## monoclinic barium hafnium hydride (BaHfH₆) (C2/m)
RPBE results
mean atomic volume: 10 Å³/atom

## B2 PdAl (Pm-3m), +1% biaxial strain in the (110) plane
MEAM (force field) results
mean atomic volume: 13 Å³/atom

## wurtzite indium phosphide, +3.6% uniaxial strain along [0001]
LDA results
mean atomic volume: 25 Å³/atom
expt.: unstrained InP (F-43m): volume 25.03 Å³/atom (diffraction)

## monoclinic ZrSi₅C₅Sn (Cm)
PET-OMat-S (machine-learned potential) results
mean atomic volume: 14 Å³/atom

## rhombohedral indium gallium magnesium oxide (InGaMgO₄) (R3m), +1% uniaxial strain along [0001]
GGA-PBE results
mean atomic volume: 12 Å³/atom

## rhombohedral gallium aluminum phosphide (Ga₃Al₂P₅) (R3m)
LDA results
mean atomic volume: 20 Å³/atom

## tetragonal tungsten trioxide (P4/nmm), +2.25% uniaxial strain along [001]
PET-OMat-S (machine-learned potential) results
mean atomic volume: 15 Å³/atom
expt.: unstrained WO3 (P4/nmm): volume 13.83 Å³/atom (diffraction)

## rhombohedral lithium osmate (LiOsO₃) (R-3c), -0.75% biaxial strain in the (0001) plane
PET-OMAD-S (machine-learned potential) results
mean atomic volume: 10 Å³/atom